Computed values

rhombohedral Al₄GaAs₅ (No. 160), biaxially strained by +1.2% in the (0001) plane by PBE => theoretical smallest direct gap 0.913 eV
MoPtSe4 (Cmmm) by vdW-DF => net moment 0.1 μB/atom
InAu3O2 (Pmma), +0.75% uniaxial strain along [001] by r²SCAN => volume 19 Å³/atom
monoclinic Cu₃Co₃V₂ (No. 12), ε_[001] = -1.5%, uniaxial by PBEsol => longest distance from Co to its first shell of neighbours 2.655 Å
hexagonal ReVS₄ (No. 187), using the MoReS₄ cell parameters by LDA => density of states within about 0.2 eV of the Fermi level 0.987 states/eV per atom, largest spin moment on one atom 0.000 μB
trigonal FeCd₂ClBr₅ (No. 156) by rVV10 => volume 27 Å³/atom
hexagonal HfSiO₄ (No. 187), biaxially strained by -3% in the (0001) plane by AM05 => hole mass (harmonic mean over directions) 1.841 m_e
cubic Al₂CuCo (No. 225), using the RhCuAl₂ cell parameters by PBE => net moment 0.0 μB/atom
alpha-PbF2 (Pnma) by PBE => volume 17 Å³/atom; vs experiment: volume = 15.91 Å³/atom (diffraction)
GaAlNAs (P3m1), +1% biaxial strain in the (0001) plane by PBEsol => lattice constant a 3.596 Å, lattice constant c 5.957 Å, density 4.620 g/cm³, mean distance to the nearest neighbour 2.065 Å, shortest distance from Ga to its first shell of neighbours 2.141 Å, longest distance from Ga to its first shell of neighbours 2.141 Å
orthorhombic Nb₂ZrHfO₈ (No. 25) by PW91 (remark: doubtful: the average over energy may be far from the value at the Fermi level itself, and can even change the other way) => density of states within about 0.4 eV of the Fermi level 0.494 states/eV per atom
tetragonal AlNi₆Pt (No. 123) by EAM (force field) => bulk modulus 160 GPa
monoclinic Cd₄SSeTe₂ (No. 6), at a pressure of 2 GPa by HSE06@PBE => theoretical band gap 0.8 eV
tetragonal HfAl₂PbO₆ (No. 123), using the BaAl₂HfO₆ cell parameters by PBEsol => mean electron mass 0.46 m_e
B2 CsBr by GW (G0W0@PBE) => theoretical band gap 6.5 eV; vs experiment: band gap = 7.3 eV
tetragonal Ir₂WTa (No. 123) by PBEsol => volume 15 Å³/atom